{"compound": "IrRh4Al5", "space_group": "#83", "method": "PBEsol", "mean atomic volume [A^3/atom]": 13}
{"compound": "Tl3Ga3S3Te2Se", "space_group": "#157", "method": "rVV10", "lowest Γ-point phonon frequency excluding acoustic modes (imaginary reported as negative) [cm-1]": 35.46}
{"compound": "Cs2AcLaSeS3", "space_group": "Pm", "method": "HSE06", "calculated energy band gap [eV]": 3.3}
{"compound": "Ir2Cu5", "space_group": "#12", "method": "r2SCAN", "density of states within about 0.2 eV of the Fermi energy [states/eV per atom]": 0.834}
{"compound": "Sc4In3N7", "space_group": "#160", "system": "under uniaxial strain of -4.5% in the [0001] direction, other dimensions fixed", "method": "r2SCAN", "remark": "doubtful: two programs disagree under PBEsol", "energy relative to the unstrained structure [meV/atom]": 30.96}
{"compound": "Ge2BiSbSe5", "space_group": "Cm", "method": "LAK", "remark": "doubtful: it includes the strain energy of another functional's geometry", "enthalpy of formation [eV per atom]": -0.1}
{"compound": "Hf3S2Se2Te2", "space_group": "P3m1", "system": "-2.25% biaxial strain in the (0001) plane", "method": "rev-vdW-DF2", "density of states within about 0.2 eV of the Fermi energy [states/eV per atom]": 0.242}
{"compound": "WC-type ZrTe", "method": "PET-OMAD-S (machine-learned potential)", "B0 [GPa]": 100}
{"compound": "AgCu2AsTe4", "space_group": "#121", "system": "ε_biax = +0.8% in the (001) plane", "method": "r2SCAN+D3(BJ)", "mean atomic volume [A^3/atom]": 28}
{"compound": "Al2CO", "space_group": "P-4m2", "method": "TASK", "directionally averaged hole effective mass (harmonic mean) [m0]": 0.706}
{"compound": "Al4TeSeS2Br4", "space_group": "#1", "method": "rVV10", "B0 [GPa]": 17}
{"compound": "AgInGeS4", "space_group": "#82", "method": "PET-OMat-S (machine-learned potential)", "elastic constant C44 [GPa]": 19.70, "VRH Poisson's ratio": 0.304, "longitudinal acoustic velocity (polycrystalline average) [km/s]": 3.514, "S-wave velocity of the polycrystalline material [km/s]": 1.866, "θD from the mean sound velocity [K]": 210.8}
{"compound": "Ta2Pd", "space_group": "Fmmm", "method": "HSE06", "remark": "doubtful: it includes the strain energy of another functional's geometry", "enthalpy of formation [eV per atom]": -0.3}
{"compound": "CuIn3Sb2S2", "space_group": "#115", "method": "PBEsol", "density of states within about 0.2 eV of the Fermi energy [states/eV per atom]": 0.166, "VRH shear modulus G [GPa]": 18.48, "modulus of elasticity (Hill average) [GPa]": 49.79, "elastic constant C11 [GPa]": 90.99, "elastic constant C12 [GPa]": 35.14, "elastic constant C13 [GPa]": 45.82}
{"compound": "TiAu4", "space_group": "I4/m", "system": "+1.5% uniaxial strain along [100]", "method": "r2SCAN-L", "mean atomic volume [A^3/atom]": 17}
{"compound": "CaLaCu", "space_group": "#63", "method": "BEEF-vdW", "enthalpy of formation [eV per atom]": -0.1}
{"compound": "CaScPt2Zn", "space_group": "#119", "method": "LDA", "density of states within about 0.2 eV of the Fermi energy [states/eV per atom]": 0.487}
{"compound": "PtTe", "space_group": "#166", "method": "optB88-vdW", "mean atomic volume [A^3/atom]": 25, "observed": "volume 22.65 Å³/atom (diffraction)"}
{"compound": "BaSrSbF", "space_group": "P4/nmm", "method": "r2SCAN", "density ρ [g/cm3]": 4.724, "average nearest-neighbor distance [Å]": 3.004, "lattice parameter a [Å]": 5.135, "unit-cell parameter c [Å]": 9.749, "mean Sb-site bond distance (CN = 4) [Å]": 3.269}
{"compound": "TiAu2Zn", "space_group": "#139", "system": "with the lattice vectors of TiPd2Zn", "method": "PBEsol", "basal-plane ρλ [10⁻¹⁶ Ω m²]": 11.62, "c-axis resistivity–mean free path product [10⁻¹⁶ Ω m²]": 13.18}
{"compound": "Zr2TiRh3", "space_group": "#123", "method": "PBEsol", "density of states within about 0.2 eV of the Fermi energy [states/eV per atom]": 0.959, "intraband plasma frequency ωp (isotropic average) [eV]": 4.178, "ωp (basal plane) [eV]": 4.716, "ωp ∥ c [eV]": 2.811, "bulk resistivity × MFP, directional mean [10⁻¹⁶ Ω m²]": 10.23, "basal-plane ρλ [10⁻¹⁶ Ω m²]": 8.146}
{"compound": "Al4TiGeO10", "space_group": "#38", "method": "BEEF-vdW", "enthalpy of formation [eV per atom]": -2.8}
{"compound": "Ta6Te3S", "space_group": "Amm2", "system": "-3% uniaxial strain along [010]", "method": "HSE06+D3(BJ)", "density of states within about 0.2 eV of the Fermi energy [states/eV per atom]": 0.447, "axial stress under uniaxial loading (tensile positive) [GPa]": -8.141}
{"compound": "AuSn2", "space_group": "#166", "method": "r2SCAN", "enthalpy of formation [eV per atom]": 0.0, "observed": "AuSn2 (ε, Pbca): formation enthalpy -42.43 kJ/mol, or -0.1466 eV/atom (273 K)"}